{"compound": "MnTiO3-II", "method": "PBEsol", "remark": "not the ground state", "calculated band gap [eV]": 0.53}
{"compound": "ZrSiO4", "space_group": "#20", "method": "PBE", "remark": "doubtful", "hole eff. mass (directional harmonic avg.) [m₀]": 3.284}
{"compound": "NdFe6Te8", "space_group": "#148", "method": "PBE", "remark": "4f levels left out", "calculated band gap on the k-point mesh, which may exceed the true gap (0 if below 0.1 eV) [eV]": 0.00}
{"compound": "GaN", "space_group": "#225", "system": "lattice fixed to that of AlN", "method": "PBEsol", "remark": "without LO-TO splitting", "highest-frequency Γ mode without LO–TO splitting [cm-1]": 403, "observed": "unstrained GaN (F-43m): highest zone-centre phonon = 552 cm⁻¹"}
{"compound": "In2Te5", "space_group": "#87", "method": "PBEsol", "lowest Γ-point phonon frequency excluding acoustic modes (imaginary reported as negative) [cm-1]": 39.68}
{"compound": "ordered Ta0.5Nb0.5C", "space_group": "#187", "system": "(0001) biaxial strain, ε = +0.75%", "method": "WC", "mean atomic volume [Å3/atom]": 11.5}
{"compound": "InScSTe2", "system": "nanosheet", "method": "PBEsol", "remark": "without LO-TO splitting", "highest-frequency Γ mode without LO–TO splitting [cm-1]": 278}
{"compound": "Co2AgCu3", "space_group": "#6", "method": "RPBE", "mean atomic volume [Å3/atom]": 13.2}
{"compound": "ordered Sn0.375Si0.625", "space_group": "#215", "method": "GW (G0W0@PBEsol)", "calculated min. direct gap [eV]": 0.901}
{"compound": "Cu3Se2", "space_group": "#99", "method": "SCAN", "electronic DOS in a window of about ±0.2 eV centered on the Fermi energy [states/eV per atom]": 0.478}
{"compound": "ordered Ta0.5Nb0.5O2", "space_group": "#47", "system": "uniaxially strained by +1.2% along [010]", "method": "SevenNet-0 (machine-learned potential)", "mean atomic volume [Å3/atom]": 12.2}
{"compound": "TiSiC2", "space_group": "P3m1", "system": "+0.75% biaxial strain in the (0001) plane", "method": "PBEsol", "hole eff. mass (directional harmonic avg.) [m₀]": 0.339, "E_strained − E_unstrained [meV atom⁻¹]": 1.108, "average of the two in-plane principal stresses (tension taken as positive) [GPa]": 2.067}